Calculated properties

With DFT-PBE, we obtain for TmFe2Al6Ge3 (P6/mmm, no. 191) a volume per atom of 16.9 A^3/atom. With DFT-PBEsol, we obtain for Ge4Si7C (P3m1, no. 156) a C44 of 53.34 GPa, a Poisson's ratio (Hill) of 0.247, an empirically estimated Vickers hardness of 8.255 GPa, a longitudinal wave speed cL in a polycrystal of 6.733 km/s, an isotropic aggregate VS of 3.902 km/s and a θD from elastic constants of 481.2 K. With rVV10, we obtain for Ni3Fe (I4/mmm, no. 139) a N(E) within ~0.2 eV of EF of 0.999 states/eV per atom, a mean carrier speed at the Fermi energy of 2.365 10⁵ m/s, a spin polarization P close to the Fermi level of -66.31 % and a maximum local spin moment of 2.711 Bohr magnetons. Measurements on Ni3Fe (Pm-3m) find an ordered moment of 3 μB (for Fe, ordered alloy, approximate value, neutron scattering). With DFT-PBEsol, we obtain for BaAuZn2Ga (I4mm, no. 107) a C33 of 85.50 GPa, a C44 of 24.04 GPa, a Poisson's ratio (Hill) of 0.384, a longitudinal wave speed cL in a polycrystal of 3.188 km/s, an isotropic aggregate VS of 1.384 km/s and a θD from elastic constants of 167.3 K. Calculations on WSe2 (P-6m2, no. 187) (at p = 8 GPa) with rev-vdW-DF2 yield an average electron effective mass of 0.44 mₑ. With PET-OMat-S (machine-learned potential), we obtain for Pd3Pt3Ge8 (P2/m, no. 10) a ΔHf of -0.34 eV per atom. With DFT-r2SCAN, we obtain for MgNb2B6 (P6/mmm) a volume per atom of 9.2 A^3/atom. Calculations on BaPdP2 (Cmcm) with vdW-DF-cx yield a calculated energy gap of 0.00 eV. With SevenNet-l3i5 (machine-learned potential), we obtain for rock salt CdO a θD from elastic constants of 325.7 K. Measurements on CdO (Fm-3m) find a Debye temperature of 255 K (NaCl type, 298 K, diffraction, X-ray Debye-Waller factors). With DFT-PBEsol, we obtain for Pb4Cd2TeSSe4 (C2, no. 5) (+0.8% equibiaxial strain in (100)) a volume per atom of 27.0 A^3/atom. With HSE03, we obtain for Ti2Co (I4/mmm, no. 139) (uniaxial [110] strain of +2.4%, laterally clamped) a calculated energy gap of 0.00 eV. In the lab, unstrained Ti2Co (Fd-3m) shows a band gap of 0 eV (a metal, no gap). Calculations on Ta2MoO8 (Cmm2) (+4.5% shear strain between [010] and [001]) with DFT-r2SCAN (remark: doubtful: the cells may differ in a second way, such as a distortion that only some of them made, so their differences needn't come from the stated change) yield a mean nearest-neighbour (NN) spacing of 1.868 Å. Calculations on Mg2Cd2HgTe5 (Cm, no. 8) (+2% equibiaxial strain in (001)) with DFT-PBEsol yield a volume per atom of 34.5 A^3/atom. With MACE-MPA-0 (machine-learned potential), we obtain for CoCuAl2 (Imm2) a GH of 65.83 GPa, a VRH-averaged elastic modulus E of 168.6 GPa, a Poisson's ratio (Hill) of 0.280, a longitudinal wave speed cL in a polycrystal of 6.126 km/s, an isotropic aggregate VS of 3.385 km/s and a θD from elastic constants of 480.7 K. Calculations on NiPdIn2 (Pmm2) (+0.5% biaxial strain in the (001) plane) with DFT-HSE06 yield a volume per atom of 16.4 A^3/atom. With DFT-PBEsol, we obtain for Ba2AlNbO6 (Fm-3m, no. 225) (biaxially strained by +2% in the (111) plane, cell otherwise fixed) a ΔE vs. the undeformed cell of 12.09 meV atom⁻¹ and a mean biaxial stress (tension positive) of 7.834 GPa. Calculations on MgScAlTe4 (I-4) (-0.5% uniaxial strain along [110]) with DFT-HSE06 yield a volume per atom of 34.7 A^3/atom. With HSE06@PBE, we obtain for CdSn3O4 (P4mm, no. 99) a calculated energy gap of 0.88 eV. Calculations on ScCa2TaO6 (Fm-3m, no. 225) with DFT (LDA) (remark: doubtful: it includes the strain energy of another functional's geometry) yield a ΔHf of -3.43 eV per atom. With DFT-HSE06, we obtain for Al2B2P3Sb (R3m, no. 160) a calculated energy gap of 1.23 eV. Calculations on NiAg2CuIn2 (P3m1) (-1.5% biaxial strain in the (0001) plane) with DFT-PBEsol yield a volume per atom of 15.8 A^3/atom. Calculations on Al4As3Sb (I212121) with r2SCAN+rVV10 (remark: doubtful: it includes the strain energy of another functional's geometry) yield a ΔHf of -0.49 eV per atom. Calculations on Cr5B3 (I4/mcm, no. 140) (+1.5% equibiaxial strain in (001)) with DFT-HSE06 yield a volume per atom of 9.0 A^3/atom. Experiment gives unstrained Cr5B3 (I4/mcm) a volume of 9.18 Å³/atom (diffraction). Calculations on Zr2Nb2Ge3 (C2/m, no. 12) with DFT-PBEsol yield a volume per atom of 18.0 A^3/atom.